NaHClBr (Cm, no. 8) was studied in AM05, where its conduction-band effective mass equals 0.43 mₑ. Within DFT-r2SCAN, SnCuAu2 (R3m, no. 160) (under biaxial strain of -1% in the (10-10) plane) is found to have a frequency of the lowest Γ-point optical mode (negative values denote imaginary frequencies) of 69.94 1/cm. LuSc5N6 (P-3m1) was studied in PET-MAD-S 1.6 (machine-learned potential), where its G_Hill equals 166.2 GPa, its Young's modulus E in the Hill approximation equals 388.0 GPa, its elastic modulus C11 equals 415.2 GPa, its elastic modulus C12 equals 84.74 GPa, its elastic modulus C13 equals 81.77 GPa and its elastic modulus C33 equals 422.2 GPa. Within rev-vdW-DF2, Nb2TiMo (Cmm2) is found to have a calculated energy gap of 0.00 eV. Within SG4, TaAlO4 (Cmmm, no. 65) is found to have an orientationally averaged electronic relative permittivity ε_r,∞ of 4.677 and a long-wavelength index of refraction (isotropic average) of 2.163. Within HSE06+D3(BJ), SnTi2Se6 (P-3m1, no. 164) (at the lattice parameters of Hf2SnSe6) is found to have a calculated E_g (direct) of 0.750 eV. Within DFT-PBEsol, InAlAsSb (P2221) is found to have a frequency of the lowest Γ-point optical mode (negative values denote imaginary frequencies) of 40.43 1/cm. TaC2 (P6/mmm) (on the lattice of TaB2) was studied in PET-MAD-S 1.6 (machine-learned potential) (remark: without LO-TO splitting), where its top zone-centre optical mode equals 389 1/cm. SiBiS3 (P-31m, no. 162) was studied in HSE06+D3, where its theoretical density equals 4.431 g/cm3, its avg. NN distance r_NN equals 2.278 angstrom, its unit-cell parameter a equals 6.514 angstrom, its unit-cell parameter c equals 6.797 angstrom and its average distance from the S site to its first coordination shell equals 2.135 angstrom. Within r2SCAN+SOC, PdP2 (C2/c, no. 15) (remark: doubtful: it includes the strain energy of another functional's geometry) is found to have a heat of formation of -0.50 eV per atom. Within DFT-PBEsol, TaNbWCu (P4mm) is found to have a direction-averaged ρλ of 8.316 10⁻¹⁶ Ω m², a ρ_0λ within the basal plane of 8.784 10⁻¹⁶ Ω m², a c-axis resistivity scaling figure of merit (ρ_0λ) of 7.515 10⁻¹⁶ Ω m², a Poisson's ratio (Hill) of 0.353, a longitudinal acoustic velocity (polycrystalline average) of 4.737 km/s and a polycrystalline shear wave velocity of 2.256 km/s. Within r2SCAN+rVV10, CrSi2 (Fddd, no. 70) (under biaxial strain of +2% in the (001) plane) is found to have an E(ε) − E(0) of 9.742 meV atom⁻¹ and a mean in-plane normal stress in the tension-positive convention of 6.474 GPa. Within PET-MAD-S 1.6 (machine-learned potential), Ga6P3As2Sb (Pmm2, no. 25) is found to have a K_0 of 67 GPa. ZnIrNb (P-62m, no. 189) was studied in vdW-DF-C09, where its mean density of states in a window of roughly ±0.2 eV centred on E_F equals 0.827 states/eV per atom. Within DFT-PBEsol, ZnAl2Te4 (P4/nbm) is found to have a heat of formation of -0.13 eV per atom. Cd5Se3Te2 (R3m, no. 160) was studied in Stillinger-Weber (force field), where its atomic volume equals 30.1 Å³/atom. L12 Pd3Ti (Pm-3m, no. 221) (under biaxial strain of -1.5% in the (111) plane) was studied in DFT-HSE06, where its Fermi velocity averaged over the Fermi surface equals 3.259 10⁵ m/s, its E(ε) − E(0) equals 8.632 meV atom⁻¹ and its mean in-plane normal stress in the tension-positive convention equals -6.455 GPa. Within DFT-HSE06, In2S3 (R-3c) (-3% biaxial strain in the (11-20) plane) (remark: without LO-TO splitting) is found to have a top zone-centre optical mode of 365 1/cm. In the lab, unstrained In2S3 (tetragonal defect spinel, I41/amd) shows a highest zone-centre phonon of 367 cm⁻¹ (Raman scattering). Within DD-RSH-CAM, Cs2Ac2SeS3 (Pm) (-0.8% uniaxial strain along [100]) is found to have a calculated energy gap of 4.26 eV. Within OFR2, BiAuOS (Cmme, no. 67) is found to have a mean density of states in a window of roughly ±0.2 eV centred on E_F of 0.039 states/eV per atom. Zr2N (Pnnm, no. 58) was studied in DFT-PBEsol, where its atomic volume equals 15.7 Å³/atom. Within HLE17, Al3CuP2Se2 (P-4m2, no. 115) (remark: doubtful) is found to have a hole eff. mass (directional harmonic avg.) of 0.766 mₑ. Within r2SCAN+D3(BJ), Sn2SSeTe2 (Pm, no. 6) is found to have an atomic volume of 28.5 Å³/atom. Al2Ca2S2Se3 (P-3m1, no. 164) was studied in DFT (LDA) (remark: without LO-TO splitting), where its top zone-centre optical mode equals 573 1/cm.